{"compound": "NaLiPb2Cl6", "space_group": "R3", "system": "on the lattice of NaLiSn2Cl6", "method": "DFT (PBEsol)", "bulk modulus B [GPa]": 21}
{"compound": "YSc4GaN6", "space_group": "P2/m", "system": "+3% uniaxial strain along [100]", "method": "SevenNet-l3i5 (machine-learned potential)", "volume [Å³ per atom]": 12.0}
{"compound": "HfAlN", "space_group": "P4/nmm", "method": "DFT (PBEsol)", "formation energy from the elements [eV per atom]": -1.08}
{"compound": "WRh2", "space_group": "I4/mmm", "method": "r2SCAN meta-GGA", "volume [Å³ per atom]": 14.4}
{"compound": "Fe6CoSi", "space_group": "P4/mmm", "system": "+0.5% biaxial strain in the (110) plane", "method": "DFT (PBEsol)", "calculated band gap [eV]": 0.00}
{"compound": "Ta2CrGe3C6", "space_group": "P3m1", "method": "r2SCAN meta-GGA", "formation energy from the elements [eV per atom]": 0.28}
{"compound": "Fe5B2Si", "space_group": "I4/mcm", "system": "at 12 GPa", "method": "BEEF-vdW", "net magnetization [Bohr magnetons per atom]": 0.97, "measured": "Fe5B2Si (tetragonal Cr5B3 type, I4/mcm) at ambient pressure: saturation moment per atom 1.133 μB (ceramic, 5 K, SQUID magnetometry)"}
{"compound": "InAsO4", "space_group": "P21/c", "method": "TASK", "harmonic average of the effective mass of holes over crystal directions [m0]": 1.596}
{"compound": "WRu2Ga", "space_group": "P4/mmm", "method": "DFT (PBEsol)", "lowest zone-center optical phonon frequency (negative if imaginary) [cm-1]": 157.1}
{"compound": "CdIn2HfO6", "space_group": "P-6m2", "method": "mBEEF", "N(E) within ~0.2 eV of E_F [states/eV per atom]": 0.100}
{"compound": "CH4N2Se", "space_group": "P4/nmm", "system": "at 0.5 GPa", "method": "rev-vdW-DF2", "harmonic average of the effective mass of holes over crystal directions [m0]": 1.586}
{"compound": "Y2RePt3Si4", "space_group": "P-4m2", "system": "+3% biaxial strain in the (001) plane", "method": "r2SCAN meta-GGA", "unit-cell parameter a [Å]": 4.295, "c lattice constant [Å]": 9.557, "density [g/cm3]": 10.00, "average nearest-neighbor distance [Å]": 2.581, "shortest center-to-vertex distance in the Re coordination polyhedron [Å]": 2.464, "longest center-to-vertex distance in the Re coordination polyhedron [Å]": 2.464}
{"compound": "Co4Ni3Ag", "space_group": "P-4m2", "method": "r2SCAN meta-GGA", "formation energy from the elements [eV per atom]": 0.14}
{"compound": "AgAu3Sn", "space_group": "C2/c", "method": "HSE06 hybrid DFT", "calculated band gap [eV]": 0.00}
{"compound": "Co3Ni5", "space_group": "Pmm2", "method": "WC", "net magnetization [Bohr magnetons per atom]": 1.03}
{"compound": "Re2S2TeSe", "space_group": "Imm2", "method": "PET-MAD-S 1.6 (machine-learned potential)", "formation energy from the elements [eV per atom]": -0.53}